Simulation summary

triclinic (PH3I2)(PI2Cl) (P1, No. 1)
functional: r2SCAN+D4
calculated density: 3.48 g/cc
formation energy ΔE_cp relative to the most competing phases: 51 meV atom⁻¹

orthorhombic palladium diselenide
functional: HSE06
computed band gap: 0.56 eV
measured: band gap = 0.49 eV (layered pentagonal, 300 K, photoconductor spectral response)

monoclinic KSiB3 (Cm, No. 8)
functional: r2SCAN+rVV10
formation energy per atom: -0.02 eV atom⁻¹

triclinic FeCr3S6 (P-1, No. 2)
functional: r²SCAN
cell volume per atom: 18.1 Å³/atom

Mg2IrSn (F-43m)
functional: PBE
cell volume per atom: 17.8 Å³/atom

PbAuF8 (P1)
functional: r²SCAN
net magnetic moment μ: 0.00 μ_B/atom

tetragonal Ba2Cu3O4Cl2 (I4/mmm, No. 139)
functional: HSE06
computed band gap: 2.08 eV

orthorhombic YHf4Ga4As (Pmmn, No. 59)
functional: r²SCAN
K_0: 117 GPa

hexagonal BaPbMn2O6 (P63/mmc, No. 194)
functional: r²SCAN
cell volume per atom: 12.3 Å³/atom

tetragonal NaFe2As2 (I4/mmm, No. 139)
functional: HSE06
computed band gap: 0.29 eV

Ba2Fe6O11 (R3)
functional: r2SCAN+U
calculated density: 4.80 g/cc
formation energy ΔE_cp relative to the most competing phases: 8 meV atom⁻¹

cubic K8Au7 (Pm-3m, No. 221)
functional: PBE
cell volume per atom: 34.7 Å³/atom

PdPtAu (P4/nmm)
functional: r²SCAN
cell volume per atom: 15.9 Å³/atom

monoclinic Sr4CuO5 (P21/m, No. 11)
functional: r²SCAN
cell volume per atom: 16.2 Å³/atom

tetragonal AmAsS (P4/nmm, No. 129)
functional: r²SCAN
cell volume per atom: 21.5 Å³/atom

monoclinic Li4VO4F (Cc, No. 9)
functional: r²SCAN
formation energy per atom: -2.67 eV atom⁻¹